MACE-MPA-0+D3(BJ) (machine-learned potential) predicts that SnGeSi2O8 (No. 10) (remark: without LO-TO splitting) has a highest phonon wavenumber at q = 0 (without LO–TO splitting) of 875 1/cm.
HSE06@PBE predicts that HfZrSnS6 (No. 156) (+2.25% (0001) biaxial strain, out-of-plane dimension fixed) has a calculated Eg^dir of 2.605 eV.
MACE-MPA-0 (machine-learned potential) predicts that magnesium metasilicate (No. 12) has a cell volume per atom of 9.4 Å³/atom. As measured, MgSiO3 (Pbca) has a volume of 10.42 Å³/atom (diffraction).
GGA-PBE gives CsAu3S2 (No. 164) a cell volume per atom of 33.5 Å³/atom. Measurements on CsAu3S2 (P-3m1) find a volume of 28.11 Å³/atom (diffraction).
r²SCAN gives InGaO3 (No. 194) (biaxially strained by +0.8% in the (0001) plane) a conduction-band effective mass of 0.22 m₀.
CHGNet 0.3.0 (machine-learned potential) gives B2 cobalt monoaluminide (No. 221) (biaxially strained by +1% in the (001) plane) an E(ε) − E(0) of 1.388 meV atom⁻¹ and a mean in-plane stress σ∥ (positive = tensile) of 1.813 GPa.
WC predicts that a 2D form of VWSe4 (remark: doubtful) has a workfunction of 5.46 eV.
GLLB-SC gives CuP2SbSe6 (No. 163) (biaxially strained by +0.8% in the (11-20) plane) a calculated bandgap of 1.54 eV.